We ran MACE-MPA-0+D3(BJ) (machine-learned potential) on LaTa3O9 (Pnma) and found that its mean atomic volume is 12.3 Å³ per atom. As measured, it has a volume of 12.11 Å³/atom (diffraction).
When montroydite (HgO) (Pnma) (-2.4% uniaxial strain along [010]) is calculated with optB88-vdW (remark: doubtful), the hole effective mass (harmonic mean over directions) is 1.296 m0.
We ran r2SCAN meta-GGA on PtN2 (Pa-3) (-1.6% biaxial strain in the (001) plane) (remark: doubtful) and found that its hole effective mass (harmonic mean over directions) is 0.264 m0.
We ran SG4 on ScAuAl (P-62c, no. 190) (+1.6% biaxial strain in the (10-10) plane, other dimensions held) and found that its density of states within about 0.4 eV of the Fermi energy is 0.479 states/eV per atom and its average in-plane stress (σ<sub>xx</sub> + σ<sub>yy</sub>)/2 (tensile > 0) is 3.829 GPa.
We ran vdW-DF-C09 on Zr<sub>2</sub>TiNi<sub>2</sub>Si<sub>3</sub> (Cmc2<sub>1</sub>, no. 36) and found that its density of states within about 0.4 eV of the Fermi energy is 0.597 states/eV per atom.
When CuAuSn (I4/mmm, no. 139) (+1.2% uniaxial strain along [100]) is calculated with SevenNet-l3i5 (machine-learned potential), the E<sub>strained</sub> − E<sub>unstrained</sub> is 0.477 meV per atom and the uniaxial stress (tension positive) is 0.682 GPa.
When Ta<sub>2</sub>PtSi<sub>2</sub> (Immm, no. 71) is calculated with r2SCAN meta-GGA, the density of states within about 0.2 eV of the Fermi energy is 0.285 states/eV per atom, the Voigt–Reuss–Hill shear modulus is 115.8 GPa, the E<sub>VRH</sub> is 298.7 GPa, the Poisson's ratio (Voigt–Reuss–Hill average) is 0.290, the polycrystalline longitudinal elastic wave velocity v<sub>l</sub> is 5.393 km s⁻¹ and the v<sub>t</sub> (polycrystal) is 2.932 km s⁻¹.
We ran TASK on K<sub>2</sub>CuCl<sub>3</sub> (I4/mmm, no. 139) and found that its hole effective mass (harmonic mean over directions) is 3.823 m0.